First-principles data

Crystal  Space group  Case  Theory  Result  lab value
SiC2N4  Pn-3m  Ru_Si center, 1 in 8  AM05  calculated widest gap near the Fermi level 2.490 eV; calculated gap between filled and empty levels 0.848 eV  -
HfVO4  C2/m  S substituting for O (site 1 of 4), 1 in 24  DFT-HSE06  calculated widest gap near the Fermi level 2.919 eV; calculated gap between filled and empty levels 2.919 eV; net spin moment of the cell 6 μB; largest spin moment on one atom 0.799 μB  -
Pb2K2Ge2O7  P-3  Cs_K center, 1 in 6  DFT-r2SCAN  calculated widest gap near the Fermi level 3.567 eV; calculated gap between filled and empty levels 3.567 eV  -
RuGaF6  R-3  neutral F vacancy, 32-atom cell  DFT-r2SCAN  calculated widest gap near the Fermi level 0.813 eV; calculated gap between filled and empty levels 0.069 eV  -
alpha-cristobalite germanium dioxide  -  Sn_Ge center, 1 in 8  DD-PBE0  calculated widest gap near the Fermi level 6.980 eV; calculated gap between filled and empty levels 6.980 eV  undoped GeO2 (rutile, P42/mnm): band gap 4.6 eV (single crystal, spectroscopic ellipsometry)
Ga2SiS  I-42d  In substituting for Ga, 1 in 20  HISS  calculated widest gap near the Fermi level 2.337 eV; calculated gap between filled and empty levels 2.337 eV  -
Ag3CuO2  R-3m  N substituting for O, 1 in 8  DFT-HSE06  calculated widest gap near the Fermi level 1.033 eV; calculated gap between filled and empty levels 0.000 eV  -
Sc4Sr3O9  R3  K_Sr center (site 3 of 3), 1 in 6  DFT-HSE06  calculated widest gap near the Fermi level 4.181 eV; calculated gap between filled and empty levels 0.000 eV; net spin moment of the cell 1 μB; largest spin moment on one atom 0.276 μB  -
MnMg2BaSe4  Cmcm  -  DFT-HSE06  calculated widest gap near the Fermi level 2.561 eV; calculated gap between filled and empty levels 2.561 eV; largest spin moment on one atom 4.382 μB  -
antifluorite sodium selenide  -  V_Na× center, 24-atom cell  SCAN  calculated widest gap near the Fermi level 2.642 eV; calculated gap between filled and empty levels 0.000 eV  -
Zn2Sn4Cd2O7N  P1  close pair  B3LYP  calculated widest gap near the Fermi level 1.865 eV; calculated gap between filled and empty levels 1.865 eV  -
zinc-blende gallium antimonide  -  Ca_Ga center, 1 in 16  DFT-HSE06  calculated widest gap near the Fermi level 0.553 eV; calculated gap between filled and empty levels 0.000 eV  undoped GaSb (sphalerite, F-43m): band gap 0.7 eV